HSE06@PBE predicts that InGa2AlO6 in R3 has a calculated band gap of 4.01 eV.

HSE06@PBE gives Zr3GeO8 in Cmmm a calculated band gap of 4.05 eV.

Experimentally, unstrained AuSn2 (Pbca) has a band gap of 0 eV (a metal, no gap). PBE predicts that AuSn2 in I4/mmm (ε_biax = -2.4% in the (001) plane) has a calculated band gap of 0.00 eV.

PBE0@PBE gives Pb2SnTe4 in Ama2 a calculated band gap of 1.72 eV.

HSE06+D3(BJ) predicts that In2AlAs3 in P-3m1 has a calculated band gap of 0.00 eV.

In experiments on SrTiO3 (Pm-3m), the band gap is 3.2 eV (powder, photoelectrochemical photocurrent spectrum). HSE06 gives SrTiO3 in P4mm a calculated band gap of 3.24 eV.

HSE06@PBE predicts that a sheet of GeSb2S2Te2 has a calculated band gap of 1.32 eV.

As measured, Bi2Te1.5S1.5 (alloy, R-3m) has a band gap of 0.2 eV (ARPES at 10-80 K). optB88-vdW gives Bi4S3Te3 in C2/m a calculated band gap of 0.00 eV.